Calculated properties

According to DFT-PBEsol, CoUC2 [P4/nmm, #129] has a PBEsol orientation-averaged coefficient of linear thermal expansion α at room temperature in the full quasiharmonic approximation of 6.5 10⁻⁶/K and a fraction of the positive contribution to thermal expansion canceled by modes with negative Grüneisen parameters at room temperature (PBEsol) of 0.00 %.
At the DFT-PBEsol level, Be5ZnMg6Si6O24 [P1, #1] shows a PBEsol orientation-averaged coefficient of linear thermal expansion α at room temperature in the full quasiharmonic approximation of 2.1 10⁻⁶/K and a fraction of the positive contribution to thermal expansion canceled by modes with negative Grüneisen parameters at room temperature (PBEsol) of 43 %.
Measurements on CaMnO3 (Pnma) find a linear thermal expansion coefficient of 15.6 10⁻⁶/K (300 to 773 K, optical shadow method). At the DFT-PBEsol level, CaMnO3 [Pnma] shows a PBEsol orientation-averaged coefficient of linear thermal expansion α at room temperature in the full quasiharmonic approximation of 9.2 10⁻⁶/K and a fraction of the positive contribution to thermal expansion canceled by modes with negative Grüneisen parameters at room temperature (PBEsol) of 0.00 %.